{"compound": "MgO", "space_group": "Fm-3m", "method": "rSCAN", "volume [Å³/atom]": 9.2, "lab value": "volume = 9.35 Å³/atom (300 K, diffraction)"}
{"compound": "GeSb2Se4", "space_group": "R3m, #160", "system": "nanosheet, 2 layers thick", "method": "DFT-LDA", "remark": "doubtful", "E_vac − EF [eV]": 4.58}
{"compound": "ordered Hg0.5Zn0.5Te", "space_group": "R3m, #160", "method": "GGA-PBEsol", "volume [Å³/atom]": 31.0}
{"compound": "CoNi2Cu3(110) surface", "space_group": "Pmmm, #47", "system": "8.2 Å thin film", "method": "GGA-PBE", "specific surface energy [J m-2]": 1.67}
{"compound": "Ba3SrMo4O16", "space_group": "P1, #1", "system": "N at the O position (NO) (site 16 of 16), site fraction 1/32", "method": "r²SCAN", "substitutional energy [eV]": 5.16}
{"compound": "Zr2N2ClBr", "system": "Bi substituting for Zr (site 1 of 2) in a sheet, 1 in 8", "method": "PW91", "remark": "doubtful: the moment doesn't fit the electron count, so bands are partly filled on this k-mesh", "total spin moment ms of the cell [Bohr magnetons]": 0.554, "largest on-site spin moment [Bohr magnetons]": 0.041}
{"compound": "MnPS3", "system": "neutral Mn vacancy (VMn) in a sheet, 30-site supercell", "method": "HSE03", "remark": "not the ground state", "total spin moment ms of the cell [Bohr magnetons]": 23, "largest on-site spin moment [Bohr magnetons]": 4.420}
{"compound": "BaZnPF(100) surface", "space_group": "P4/nmm, #129", "system": "8.3 Å thin film", "method": "HSE06@PBE", "theoretical minimum direct band gap [eV]": 1.953}
{"compound": "ordered HgSe0.75Te0.25", "space_group": "P3m1, #156", "system": "Ag at the Hg position (AgHg) (site 1 of 4), site fraction 1/16", "method": "WC", "remark": "doubtful: it includes the strain energy of another functional's geometry", "substitutional energy [eV]": 0.74}
{"compound": "vacancy-ordered double perovskite Cs2TeBr6", "space_group": "Fm-3m, #225", "method": "r²SCAN", "effective mass of electrons [mₑ]": 0.41}
{"compound": "SiO2", "space_group": "Pna21", "method": "GGA-PBEsol", "length of lattice vector a [Å]": 5.101, "length of lattice vector b [Å]": 7.067, "c [Å]": 5.060}
{"compound": "AuCuSn2", "space_group": "P-3m1, #164", "method": "PET-MAD-S 1.6 (machine-learned potential)", "elastic stiffness constant C44 [GPa]": 31.01}
{"compound": "cristobalite-type BPO4", "space_group": "I-4", "system": "Sn substituting for P, 1 in 5", "method": "r²SCAN", "length of lattice vector a [Å]": 4.441, "c [Å]": 6.792, "mean dopant-site bond length (CN = 4) [Å]": 1.936, "change in average atomic volume [%]": 6.061}
{"compound": "ordered In0.6Al0.4N", "space_group": "R3m, #160", "system": "Pb at the In position (PbIn) (site 2 of 3), site fraction 1/12", "method": "GGA-PBE", "remark": "doubtful: the moment doesn't fit the electron count, so bands are partly filled on this k-mesh", "total spin moment ms of the cell [Bohr magnetons]": 0.703, "largest on-site spin moment [Bohr magnetons]": 0.156}
{"compound": "Li2TaNbO6(11-20) surface", "space_group": "R-3, #148", "system": "10.4 Å thin film", "method": "HSE06@PBE", "remark": "doubtful: the cells may differ in a second way, such as a distortion that only some of them made, so their differences needn't come from the stated change", "theoretical band gap [eV]": 5.18}
{"compound": "Ge7Si5", "space_group": "P1, #1", "system": "neutral Si vacancy (VSi) (next to 4 Ge), germanium-rich, 36 atoms/cell", "method": "LAK", "remark": "doubtful: it includes the strain energy of another functional's geometry", "defect formation enthalpy ΔHf [eV]": 3.27}
{"compound": "MnFeSSe", "space_group": "Pmm2, #25", "method": "r²SCAN", "remark": "doubtful: it includes the strain energy of another functional's geometry", "enthalpy of formation [eV atom⁻¹]": -0.33}
{"compound": "PdSe2", "space_group": "Pa-3", "system": "(001) surface, 6.3 Å film", "method": "GGA-PBE", "avg. NN distance rNN [Å]": 2.489, "slab thickness between the outermost nuclei [Å]": 4.837, "shortest interatomic distance [Å]": 2.458}
{"compound": "ordered AlAs0.25Sb0.75", "space_group": "P-43m, #215", "method": "GGA-PBEsol", "incompressibility [GPa]": 58}
{"compound": "HfSnS3Se", "space_group": "P3m1, #156", "system": "neutral S vacancy (VS) (site 2 of 3), 24-site supercell", "method": "GGA-PBE", "remark": "doubtful: the moment doesn't fit the electron count, so bands are partly filled on this k-mesh", "total spin moment ms of the cell [Bohr magnetons]": 1.541, "largest on-site spin moment [Bohr magnetons]": 0.179}
{"compound": "InSbSeTe2", "space_group": "R3m", "method": "PET-OMAD-S+D3(BJ) (machine-learned potential)", "enthalpy of formation [eV atom⁻¹]": -0.21}
{"compound": "Ge4SnSiN8", "space_group": "P1", "system": "neutral N vacancy (site 2 of 8), 28-atom cell, from the pure elements", "method": "RPBE", "remark": "doubtful: it includes the strain energy of another functional's geometry", "defect formation enthalpy ΔHf [eV]": 1.71}
{"compound": "Nb3CN2", "space_group": "P-6m2, #187", "method": "GGA-PBE", "mean density of states in a window of roughly ±0.4 eV centred on EF [states/eV per atom]": 0.389}
{"compound": "Mg3ICl5", "space_group": "P31m, #157", "method": "DFT-LDA", "enthalpy of formation [eV atom⁻¹]": -1.97}
{"compound": "Si3Ge2Sn(010) surface", "space_group": "Imm2, #44", "system": "6.0 Å layer with hydrogen surface passivation", "method": "PW91", "theoretical band gap [eV]": 1.09}
{"compound": "GaAl4P3As2(100) surface", "space_group": "Imm2, #44", "system": "7.9 Å thin film", "method": "GGA-PBEsol", "theoretical minimum direct band gap [eV]": 1.303}
{"compound": "Ge2SiN4", "space_group": "Cc, #9", "system": "neutral Si-on-Ge antisite (SiGe) (site 2 of 2), 28-site supercell, all Δμ = 0 relative to the elemental phases", "method": "DFT-LDA", "remark": "doubtful: it includes the strain energy of another functional's geometry", "defect formation enthalpy ΔHf [eV]": -1.99}
{"compound": "L12 Au3Ag", "method": "GGA-PBEsol", "volume [Å³/atom]": 16.8}
{"compound": "YScIn2N4", "space_group": "Pmm2, #25", "method": "PET-MAD-S 1.6 (machine-learned potential)", "enthalpy of formation [eV atom⁻¹]": -1.01}
{"compound": "WAu3", "space_group": "Fm-3m", "method": "GGA-PBEsol", "remark": "doubtful", "mean density of states in a window of roughly ±0.4 eV centred on EF [states/eV per atom]": 0.854}
{"compound": "InGa3As2Sb2(11-20) surface", "space_group": "P3m1, #156", "system": "4.3 Å thin film", "method": "GGA-PBEsol", "theoretical minimum direct band gap [eV]": 1.537}
{"compound": "LiF(110) surface", "space_group": "Fm-3m, #225", "system": "4.3 Å thin film", "method": "LDA (VWN)", "theoretical band gap [eV]": 5.90, "lab value": "bulk LiF (NaCl structure, Fm-3m): band gap = 13.6 eV"}